DFT results

Compound	Space group	Method	Mean atomic volume [Å^3/atom]	measured
TiVSi	R3m, no. 160	DFT (r2SCAN)	15.6	-
greenockite (CdS)	-	r2SCAN+SOC	25.4	volume = 25.12 Å³/atom (diffraction)